Computed values

compound  symmetry  system  method  result  experiment
orthorhombic ordered W0.25Mo0.75S2  Pmm2, #25  (010) plane strained biaxially by +2.4%, remaining dimensions unchanged  HSE06@PBE  computed smallest valence-to-conduction band gap at the same k-point 1.908 eV  -
cubic NiFe  Pm-3m, #221  -  SCAN  electronic DOS in a window of about ±0.2 eV centered on the Fermi energy 1.208 states/eV per atom; mean Fermi speed 3.339 10⁵ m/s; spin polarization near the Fermi level -77.64 %; largest local magnetic moment (spin contribution) 3.040 μB  NiFe (alloy, Fm-3m): ordered moment 2.6 μB (for Fe, neutron diffuse scattering)
CaTiO2Te  P3m1  -  GGA-PBE  C33 130.4 GPa; C44 42.29 GPa; Poisson's ratio from the Hill-averaged bulk and shear moduli 0.343; isotropic aggregate V_P 5.021 km s⁻¹; polycrystalline transverse sound velocity 2.454 km s⁻¹; Θ_D (elastic) 320.7 K  -
YHf2Zr  Pmm2  -  SevenNet-0 (machine-learned potential)  mean atomic volume 24.6 Å³ per atom  -